DFT results

With SCAN, we obtain for wurtzite BeSe (space group P63mc) a volume per atom of 17 Å³ per atom.
With r2SCAN+D3(BJ), we obtain for As (space group Im-3m) a volume per atom of 18 Å³ per atom. In experiments on As (R-3m), the volume is 21.52 Å³/atom (299 K, diffraction).
With r2SCAN+rVV10, we obtain for alpha-PbO (space group P4/nmm) a volume per atom of 20 Å³ per atom. As measured, it has a volume of 19.88 Å³/atom (300 K, diffraction).
Calculations on ordered PbSe<sub>0.5</sub>Te<sub>0.5</sub> (space group R-3m, No. 166) with GFN1-xTB (tight binding) yield a volume per atom of 28 Å³ per atom.
Calculations on W<sub>3</sub>Mn<sub>3</sub>Pt<sub>2</sub> (space group P-6m2, No. 187) ((11-20) biaxial strain, ε = -3%) with PET-OMat-S (machine-learned potential) yield a volume per atom of 14 Å³ per atom.
With DFT (r2SCAN), we obtain for bcc Ag a volume per atom of 17 Å³ per atom. In experiments on Ag (Fm-3m), the volume is 16.87 Å³/atom (diffraction).
With rev-vdW-DF2, we obtain for Re2S3Se (space group #156) a volume per atom of 18 Å³ per atom.
With DFT-PBEsol, we obtain for LiPtF<sub>6</sub> (space group R-3, No. 148) a volume per atom of 12 Å³ per atom.
With DFT-PBE, we obtain for Pb2SSe (space group R-3m) (-1.5% biaxial strain in the (0001) plane) a volume per atom of 28 Å³ per atom.
With rev-vdW-DF2, we obtain for MgSnO<sub>3</sub> (space group R3m, No. 160) ((0001) biaxial strain, ε = +2%) a volume per atom of 14 Å³ per atom.
Calculations on Bi<sub>3</sub>SbTe<sub>6</sub> (space group R3m, No. 160) ((0001) biaxial strain, ε = -1.6%) with PBE+D3 yield a volume per atom of 34 Å³ per atom.
Calculations on RuCuAl<sub>2</sub> (space group Cmmm, No. 65) ((100) biaxial strain, ε = -1.5%) with PET-MAD-S 1.6 (machine-learned potential) yield a volume per atom of 13 Å³ per atom.
Calculations on AgCuAl2 (space group Cm) (+0.8% uniaxial strain along [001]) with DFT-PBE yield a volume per atom of 15 Å³ per atom.
With DFT-PBE, we obtain for HgZn<sub>5</sub>S<sub>6</sub> (space group P3m1, No. 156) a volume per atom of 21 Å³ per atom.
With rev-vdW-DF2, we obtain for ordered MoTe<sub>1.75</sub>S<sub>0.25</sub> (space group Cm, No. 8) a volume per atom of 24 Å³ per atom.
Calculations on fluorite-type CoSi<sub>2</sub> (space group Fm-3m, No. 225) (at 5 GPa) with GFN1-xTB (tight binding) yield a volume per atom of 13 Å³ per atom. In experiments on CoSi2 (Fm-3m) at ambient pressure, the volume is 12.87 Å³/atom (diffraction).
Calculations on Li2ZrTeO6 (space group R3) (+0.8% biaxial strain in the (0001) plane) with DFT-PBE yield a volume per atom of 11 Å³ per atom. In experiments on unstrained Li2ZrTeO6 (R3), the volume is 10.69 Å³/atom (diffraction).
Calculations on MoCoSr2O6 (space group Fm-3m, no. 225) (4.5 GPa) with DFT-PBE yield a volume per atom of 12 Å³ per atom.
Calculations on ordered Cd<sub>0.5</sub>Zn<sub>0.5</sub>Te (space group P3m1, No. 156) with DFT (LDA) yield a volume per atom of 30 Å³ per atom.
With DFT-PBE, we obtain for InAlAsSb (space group Pmm2) (-0.5% biaxial strain in the (001) plane) a volume per atom of 29 Å³ per atom.
Calculations on ScBiO<sub>2</sub>Te (space group I4mm, No. 107) with DFT-PBE yield a volume per atom of 19 Å³ per atom.
With PET-OMat-S (machine-learned potential), we obtain for HfZrNi<sub>2</sub>Si<sub>4</sub> (space group Pm, No. 6) ((001) biaxial strain, ε = +1.5%) a volume per atom of 15 Å³ per atom.
With DFT (LDA), we obtain for Ta<sub>4</sub>NiAl<sub>11</sub> (space group C222, No. 21) a volume per atom of 15 Å³ per atom.
With PET-OMat-S (machine-learned potential), we obtain for Si<sub>2</sub>CGe (space group Pm, No. 6) (+1.6% [001] uniaxial strain) a volume per atom of 16 Å³ per atom.
With PW91, we obtain for Co<sub>3</sub>NiSi<sub>8</sub> (space group R-3m, No. 166) a volume per atom of 13 Å³ per atom.
Calculations on rhombohedral perovskite LaAlO<sub>3</sub> (+1% [0001] uniaxial strain) with vdW-DF yield a volume per atom of 12 Å³ per atom. Measurements on unstrained LaAlO3 (R-3c) find a volume of 11.05 Å³/atom (diffraction).
With MACE-MPA-0 (machine-learned potential), we obtain for ordered Pd<sub>2</sub>Ge<sub>0.5</sub>Si<sub>0.5</sub> (space group C2/m, No. 12) a volume per atom of 15 Å³ per atom.
With GFN1-xTB (tight binding), we obtain for Pb4SSe2Te (space group C2/m) a volume per atom of 26 Å³ per atom.
With r2SCAN+D3(BJ), we obtain for HfZrSnTe6 (space group P3m1, trigonal) a volume per atom of 32 Å³ per atom.
With PET-OMAD-S (machine-learned potential), we obtain for rutile TiO<sub>2</sub> (space group P4<sub>2</sub>/mnm, No. 136) ((100) biaxial strain, ε = +2.4%) a volume per atom of 11 Å³ per atom. As measured, unstrained TiO2 (P42/mnm) has a volume of 10.40 Å³/atom (diffraction).
With DFT-PBE, we obtain for TiCrN<sub>2</sub> (space group P-6m2, No. 187) a volume per atom of 10 Å³ per atom.
Calculations on ordered Sn<sub>0.125</sub>Si<sub>0.875</sub>C (space group P3m1, No. 156) ((0001) biaxial strain, ε = -2.4%) with GFN1-xTB (tight binding) yield a volume per atom of 11 Å³ per atom.